formula  symmetry  case  theory  remark  result  lab value
cubic ordered Cd₂Sn₀.₅Si₀.₅O₄  F4̄3m  -  SevenNet-0+D3(BJ) (machine-learned potential)  -  enthalpy of formation -1.55 eV atom⁻¹  -
WMo3Se2Te6  P3m1  -2.4% biaxial strain in the (0001) plane  r²SCAN+rVV10  -  hole eff. mass (directional harmonic avg.) 0.776 m0; total energy per atom referenced to zero strain 15.66 meV/atom; mean in-plane normal stress in the tension-positive convention -4.466 GPa  -
ScInAl2N4  I-4  +1% biaxial strain in the (001) plane  LDA  -  total energy per atom referenced to zero strain 1.334 meV/atom; mean in-plane normal stress in the tension-positive convention 1.718 GPa  -
cubic ordered KTa₀.₅Nb₀.₅O₃  Fm3̄m  -  HSE06@PBE  -  calculated lowest direct bandgap 3.601 eV  -
cubic Ge (germanium)  Ia3̄  -  revPBE  doubtful: it includes the strain energy of another functional's geometry  E − E(diamond structure) 148.5 meV/atom  -
CsCl-type MgAg  -  P = 2 GPa  vdW-DF-C09  -  mean density of states in a window of roughly ±0.2 eV centred on EF 0.269 states/eV per atom; average vF 13.47 10⁵ m/s  -
α-cristobalite GeO2  P41212  -2.4% biaxial strain in the (001) plane  PET-MAD-S 1.6 (machine-learned potential)  -  cell volume per atom 14.2 Å³ per atom  unstrained GeO2 (P42/mnm): volume 9.23 Å³/atom (diffraction)
monoclinic VTiNbO₆  Cm  -  PBE  -  maximum site-projected spin moment 1.630 μ_B  -
GaAl2P3  I-4m2  -  LDA  -  cell volume per atom 20.1 Å³ per atom  -
orthorhombic Ti₂Hf₃Nb₂C₇  Imm2  under biaxial strain of +1.5% in the (001) plane, other dimensions fixed  PBEsol  -  mean nearest-neighbour (NN) spacing 2.236 angstrom; shortest C–neighbor distance in the first coordination shell 2.184 angstrom; maximum first-shell C–neighbour separation r_max 2.310 angstrom  -
monoclinic Cd₆S₂SeTe₃  Cm  under biaxial strain of +2% in the (001) plane, other dimensions fixed  PET-MAD-S 1.6 (machine-learned potential)  -  total energy per atom referenced to zero strain 7.164 meV/atom; mean in-plane normal stress in the tension-positive convention 1.801 GPa  -
monoclinic WTi₂ZrN₄  P2/m  -  PBE  doubtful: it includes the strain energy of another functional's geometry  enthalpy of formation -1.24 eV atom⁻¹  -